Within PET-OMat-S (machine-learned potential), TaVH (Cm) (-2% biaxial strain in the (001) plane) is found to have a V/N of 11.3 A^3/atom.
Within PET-OMat-S (machine-learned potential), YLuSi2O7 (C2) (at 6 GPa) is found to have a V/N of 12.5 A^3/atom.
TiTaC2 (P2/m) was studied in MACE-MPA-0 (machine-learned potential), where its V/N equals 10.7 A^3/atom.
Within DFT-PBEsol, FeS3SeTi2 (#8) is found to have a V/N of 15.1 A^3/atom.
GeSn3Te4 (#160) (uniaxial [11-20] strain of -2.4%) was studied in PET-MAD-S 1.6 (machine-learned potential), where its V/N equals 32.0 A^3/atom.
Within EAM (force field), Ti3MoAl8 (Amm2) (+1.5% uniaxial strain along [100]) is found to have a V/N of 17.2 A^3/atom.
lithium niobate (#14) was studied in PET-MAD-S 1.6 (machine-learned potential), where its V/N equals 12.0 A^3/atom. As measured, LiNbO3 (R3c) has a volume of 10.61 Å³/atom (293 K, diffraction).
Mo3S6Se2W (#6) (uniaxial [010] strain of -0.5%) was studied in GFN1-xTB (tight binding) (remark: doubtful: it relaxed to a cell whose proportions differ from the given one's by over 8%), where its V/N equals 17.9 A^3/atom.
Hf2Nb3C2N3 (R3m) (at 6 GPa) was studied in PET-OMat-S (machine-learned potential), where its V/N equals 11.3 A^3/atom.
SSeZn2 (#156) was studied in DFT (LDA), where its V/N equals 20.2 A^3/atom.
beryllium fluoride (#225) was studied in DFT-r2SCAN, where its V/N equals 7.7 A^3/atom. Experimentally, BeF2 (P6222) has a volume of 12.43 Å³/atom (diffraction).
Within PBE+D3, Ba3Mg2CdB3O9F3 (R3) is found to have a V/N of 14.5 A^3/atom.